Calculated properties

| Compound | Symmetry | Case | Method | Remark | Result | measured |
|---|---|---|---|---|---|---|
| Hf₂Ti₃N₅ | I4/mmm | - | PBEsol | - | volume 10.2 Å3/atom | - |
| InGaN₂ | P-4m2 | - | SevenNet-l3i5 (machine-learned potential) | - | elastic tensor component C44 95.42 GPa; ν_VRH 0.306; Vickers hardness predicted by an empirical model 9.934 GPa; longitudinal wave velocity of the polycrystalline aggregate 6.067 km/s; aggregate shear-wave velocity V_S 3.210 km/s; θ_D from the mean sound velocity 445.1 K | - |
| BiSbSe₃ | - | nanosheet | r²SCAN | doubtful | electron affinity 5.06 eV | - |
| Al₃As₂Sb | I-4m2 | +0.75% uniaxial strain along [001] | PBE | - | average electron effective mass 0.11 mₑ | - |
| Zn₃CdBr₈ | - | nanosheet | LDA | - | electron affinity 4.02 eV | - |
| Ga₅AsSb₄ | R3m | - | PBEsol | - | formation energy -0.14 eV/atom | - |
| perovskite strontium cobaltite | - | - | PET-OMat-S (machine-learned potential) | - | volume 11.5 Å3/atom | volume 11.23 Å³/atom (diffraction) |
| Sr₂HfPbO₆ | P4/mmm | - | PBE | - | average electron effective mass 0.20 mₑ | - |